Calculated properties

SiO2 (space group Fd-3m, #227) (under an applied pressure of 3 GPa) was studied in HSE, where its calculated smallest direct gap equals 7.180 eV. When SiO2 (P42/mnm) at ambient pressure is measured, the optical gap is 8.75 eV (single crystal, 290 K, optical absorption threshold).
Within HSEsol, InBGaAl2N5 (space group R3m, #160) is found to have a calculated smallest direct gap of 2.212 eV.
Within GGA-PBEsol, R-Nb2O5 (space group C2/m, #12) (uniaxially strained by -1% along [100]) is found to have a calculated smallest direct gap of 2.953 eV. Experiment gives unstrained Nb2O5 (orthorhombic, Pbam) a band gap of 3.5 eV.
Within HSE, MgCdSSe (space group Pmm2) is found to have a calculated smallest direct gap of 2.707 eV.